DFT results

Task: estimate the r²SCAN result for lonsdaleite Ge (-3% uniaxial strain parallel to [11̄00]).
Answer: mean atomic volume 22.3 A^3/atom
Experimentally, unstrained Ge (Fd-3m) has a volume of 22.63 Å³/atom (diffraction).

Q: What does r²SCAN give for BaMgSe2O6 in R-3?
A: The mean atomic volume is 14.9 A^3/atom.

Q: What does r²SCAN give for RhNi₃Mn₂Sc₂ in No. 69?
A: The mean atomic volume is 14.2 A^3/atom.

Task: estimate the r2SCAN+SOC result for MgCd₄S₅ in No. 119.
Answer: mean atomic volume 24.8 A^3/atom

Q: What does r²SCAN give for GaCo₂Ge in No. 225 ((001) in-plane biaxial strain of +1.5%)?
A: The mean atomic volume is 12.0 A^3/atom.

Task: estimate the PET-MAD-S 1.6 (machine-learned potential) result for Sr₂SbSnP in No. 11.
Answer: mean atomic volume 33.7 A^3/atom

Q: What does PBEsol+D3(BJ) give for cubic CdO₂?
A: The mean atomic volume is 12.2 A^3/atom.

Q: What does SevenNet-0 (machine-learned potential) give for Zn₂BeMgO₄ in No. 156?
A: The mean atomic volume is 11.0 A^3/atom.

Task: estimate the HISS result for Sn₂CdMg₂Te₅ in No. 160.
Answer: mean atomic volume 37.8 A^3/atom

Task: estimate the rSCAN result for ScCsTe₂ in No. 194.
Answer: mean atomic volume 36.1 A^3/atom

Q: What does PET-OMat-S (machine-learned potential) give for Ru₂Sc₃Mg in No. 123?
A: The mean atomic volume is 19.2 A^3/atom.

Q: What does r²SCAN give for CdBa₂B₂O₆ in No. 12 (+1% uniaxial strain parallel to [010])?
A: The mean atomic volume is 13.7 A^3/atom.

Task: estimate the PBEsol+D3 result for AlTe in R-3m (+1.5% biaxial strain in the (0001) plane).
Answer: mean atomic volume 30.5 A^3/atom

Q: What does vdW-DF-cx give for LiHfIrSn in F-43m?
A: The mean atomic volume is 16.6 A^3/atom.

Q: What does HSE give for CaAl4As4Se in R3m?
A: The mean atomic volume is 24.8 A^3/atom.

Q: What does MACE-MPA-0 (machine-learned potential) give for Bi₃Sr₆IBr₂ in No. 12?
A: The mean atomic volume is 40.2 A^3/atom.

Q: What does GGA-PBEsol give for ZnPtLa₂ in No. 38?
A: The mean atomic volume is 25.2 A^3/atom.

Q: What does MS-B86bl give for V2Mn in I4/mmm?
A: The mean atomic volume is 12.2 A^3/atom.

Q: What does LDA give for NbZrHfN₂ in No. 160?
A: The mean atomic volume is 13.0 A^3/atom.

Q: What does HSE12s give for CoAgP in No. 216?
A: The mean atomic volume is 16.6 A^3/atom.

Task: estimate the OFR2 result for AlHg₂AgTe₄ in No. 121 (external pressure of 3 GPa).
Answer: mean atomic volume 30.5 A^3/atom

Task: estimate the WC result for AlBN₂ in No. 26 (external pressure of 2 GPa).
Answer: mean atomic volume 8.0 A^3/atom

Q: What does TPSS give for CaAgMgSi2 in I-4m2?
A: The mean atomic volume is 19.9 A^3/atom.

Q: What does GGA-PBEsol give for NiIrMo₂ in No. 25?
A: The mean atomic volume is 13.7 A^3/atom.

Task: estimate the r2SCAN0+SOC result for Lu2Si2O7 in Fd-3m.
Answer: mean atomic volume 9.6 A^3/atom
When Lu2Si2O7 (C2/m) is measured, the volume is 12.51 Å³/atom (293 K, diffraction).

Task: estimate the PET-OMat-S (machine-learned potential) result for La₄PAsSb₂ in No. 10 (-0.5% uniaxial strain parallel to [001]).
Answer: mean atomic volume 31.6 A^3/atom

Q: What does BEEF-vdW give for SnHfO₄ in No. 141?
A: The mean atomic volume is 13.3 A^3/atom.

Q: What does rVV10 give for GeSe2 in P63mc (remark: doubtful: it relaxed to a cell whose proportions differ from the given one's by over 8%)?
A: The mean atomic volume is 23.2 A^3/atom.

Q: What does PET-OMAD-S (machine-learned potential) give for Ruddlesden–Popper Ti₃Sr₄O₁₀ ((001) in-plane biaxial strain of -0.5%)?
A: The mean atomic volume is 12.4 A^3/atom.

Q: What does rVV10 give for BiAs₃S₆ in No. 26?
A: The mean atomic volume is 23.8 A^3/atom.

Task: estimate the revTPSS result for Ru2Si3 in P-3m1.
Answer: mean atomic volume 13.9 A^3/atom
When Ru2Si3 (P-4c2) is measured, the volume is 13.47 Å³/atom (diffraction).

Task: estimate the MACE-MPA-0 (machine-learned potential) result for PbIn₂I₄ in No. 12.
Answer: mean atomic volume 48.3 A^3/atom